First-principles data

In experiments on ZrGeTe (P4/nmm), a = 3.83, c = 8.6 Å (diffraction) and the density is 7.66 g/cm³ (tetragonal, X-ray density). PBE+D3(BJ) gives tetragonal ZrGeTe in P4/nmm a lattice constant a of 3.847 Å, a lattice constant c of 8.562 Å, a density of 7.640 g/cm³ and a mean distance to the nearest neighbour of 2.844 Å. DFT (PBE) gives Fe2CoNiB4 in Pm (+1% biaxial strain in the (001) plane) a lattice constant a of 4.013 Å, a lattice constant b of 3.014 Å, a lattice constant c of 5.255 Å, a density of 7.123 g/cm³, a mean distance to the nearest neighbour of 1.966 Å and a shortest distance from Fe to its first shell of neighbours of 2.099 Å. r2SCAN meta-GGA predicts that monoclinic W$_3$Ge$_2$Si$_4$ in Cm ((001) biaxial strain, ε = +2.25%) has a lattice constant a of 8.760 Å, a lattice constant b of 3.323 Å, a lattice constant c of 9.703 Å, a density of 10.33 g/cm³, a mean distance to the nearest neighbour of 2.630 Å and a shortest distance from Ge to its first shell of neighbours of 2.629 Å. DFT (PBEsol) predicts that monoclinic AgZn$_2$GaO$_4$ in P2/m (under 4 GPa pressure) has a lattice constant a of 5.342 Å, a lattice constant b of 2.930 Å, a lattice constant c of 6.225 Å, a density of 7.039 g/cm³, a mean distance to the nearest neighbour of 1.994 Å and a shortest distance from O to its first shell of neighbours of 1.961 Å. DFT (PBE) predicts that CuAu-ordered Al$_{0.5}$Ga$_{0.5}$As in P$\bar{4}$m2 has a lattice constant a of 4.062 Å, a lattice constant c of 5.732 Å, a density of 4.328 g/cm³, a mean distance to the nearest neighbour of 2.483 Å, a shortest distance from Ga to its first shell of neighbours of 2.491 Å and a longest distance from Ga to its first shell of neighbours of 2.491 Å. DFT (PBEsol) predicts that rhombohedral ordered Ga$_{0.75}$Al$_{0.25}$P$_{0.75}$As$_{0.25}$ in R3m ((11$\bar{2}$0) biaxial strain, ε = -1.5%) has a lattice constant a of 3.853 Å, a lattice constant c of 37.54 Å, a density of 4.121 g/cm³, a mean distance to the nearest neighbour of 2.344 Å, a shortest distance from As to its first shell of neighbours of 2.390 Å and a longest distance from As to its first shell of neighbours of 2.421 Å. As measured, unstrained CaZrO3 (perovskite type, Pnma) has a density of 4.621 g/cm³ (X-ray cell volume). DFT-LDA predicts that CaZrO3 in P3m1 (+1% biaxial strain in the (0001) plane) has a lattice constant a of 3.561 Å, a lattice constant c of 5.534 Å, a density of 4.900 g/cm³, a mean distance to the nearest neighbour of 2.127 Å, a shortest distance from O to its first shell of neighbours of 1.972 Å and a longest distance from O to its first shell of neighbours of 2.581 Å. Measurements on unstrained CdSnP2 (chalcopyrite, I-42d) find a density of 4.853 g/cm³ (X-ray). DFT (PBEsol) gives rhombohedral cadmium tin phosphide in R3m (+1.5% [0001] uniaxial strain) a lattice constant a of 4.153 Å, a lattice constant c of 20.51 Å, a density of 4.766 g/cm³, a mean distance to the nearest neighbour of 2.506 Å, a shortest distance from Cd to its first shell of neighbours of 2.489 Å and a longest distance from Cd to its first shell of neighbours of 2.651 Å. r2SCAN meta-GGA gives orthorhombic Th$_3$Tl$_5$ in Cmcm ((001) biaxial strain, ε = -0.5%) a lattice constant a of 10.31 Å, a lattice constant b of 8.361 Å, a lattice constant c of 10.51 Å, a density of 12.59 g/cm³, a mean distance to the nearest neighbour of 3.162 Å and a shortest distance from Th to its first shell of neighbours of 3.157 Å. When AlCl3 (C2/m) is measured, a = 5.914, b = 10.234, c = 6.148 Å (diffraction structure refinement, on the paper's own axes). When unstrained AlCl3 (monoclinic, C2/m) is measured, the density is 2.48 g/cm³ (calculated from crystal structure). PBE+D3(BJ) gives monoclinic aluminum chloride in C2/m ((001) biaxial strain, ε = -2%) a lattice constant a of 5.813 Å, a lattice constant b of 10.06 Å, a lattice constant c of 6.178 Å, a density of 2.576 g/cm³, a mean distance to the nearest neighbour of 2.315 Å and a shortest distance from Cl to its first shell of neighbours of 2.314 Å. PBE+D3(BJ) gives SbVAs2Br2 in P-6m2 a lattice constant a of 3.652 Å, a lattice constant c of 12.66 Å, a density of 5.481 g/cm³ and a mean distance to the nearest neighbour of 2.742 Å. PBE+U gives orthorhombic Cr$_3$FeO$_6$ in Cmc2$_1$ a lattice constant a of 8.014 Å, a lattice constant b of 10.05 Å and a lattice constant c of 5.097 Å. DFT (PBEsol) gives Ru2IrNi in Pmm2 (+1% uniaxial strain along [100]) a lattice constant a of 2.711 Å, a lattice constant b of 4.184 Å, a lattice constant c of 4.568 Å, a density of 14.52 g/cm³, a mean distance to the nearest neighbour of 2.572 Å and a shortest distance from Ir to its first shell of neighbours of 2.559 Å. PBE+U gives CuMnAlF6 in P-31c a lattice constant a of 5.267 Å and a lattice constant c of 9.082 Å. PBE+D3(BJ) predicts that hexagonal WMo$_2$VSe$_8$ in P$\bar{6}$m2 ((0001) biaxial strain, ε = +0.5%) has a lattice constant a of 3.298 Å, a lattice constant c of 25.17 Å, a density of 7.413 g/cm³, a mean distance to the nearest neighbour of 2.520 Å, a shortest distance from Mo to its first shell of neighbours of 2.529 Å and a longest distance from Mo to its first shell of neighbours of 2.530 Å. r2SCAN meta-GGA predicts that orthorhombic Ta$_2$NbSi$_6$ in C222 ((001) biaxial strain, ε = -2%) has a lattice constant a of 4.690 Å, a lattice constant b of 8.123 Å, a lattice constant c of 6.610 Å, a density of 8.220 g/cm³, a mean distance to the nearest neighbour of 2.569 Å and a shortest distance from Si to its first shell of neighbours of 2.553 Å.